{"compound": "HgCdSSe", "space_group": "No. 160", "system": "(11-20) surface, 6.4 Å film", "method": "HSEsol", "theoretical band gap [eV]": 2.0}
{"compound": "SbAsI6", "space_group": "R3", "system": "sheet, 2 layers", "method": "LDA", "theoretical band gap [eV]": 2.0}
{"compound": "HgCd2SeTe2", "space_group": "No. 156", "system": "(11-20) surface, 6.8 Å film", "method": "PBEsol", "theoretical band gap [eV]": 1.1}
{"compound": "ordered PtGe0.5Si0.5", "space_group": "No. 26", "system": "(010) surface, 6.0 Å film", "method": "PBEsol", "theoretical band gap [eV]": 0.0}
{"compound": "B4N2AsP", "space_group": "No. 160", "system": "(11-20) surface, 7.4 Å film", "method": "LDA", "theoretical band gap [eV]": 0.0}
{"compound": "stishovite (SiO2)", "system": "(110) surface, 11.8 Å film", "method": "HSE06@PBE", "theoretical band gap [eV]": 6.0, "measured": "bulk SiO2 (P42/mnm): optical gap = 8.75 eV (single crystal, 290 K, optical absorption threshold)"}
{"compound": "NaSbSeTe", "space_group": "R3m", "system": "(11-20) surface, 10.6 Å film", "method": "LDA", "theoretical band gap [eV]": 0.8}
{"compound": "W2RuZr3Si3", "system": "film, in (010) orientation,, about 12 Å thick ({10-10} on the underlying hexagonal axes), with Pt for the outermost Si", "method": "revPBE", "theoretical band gap [eV]": 0.0}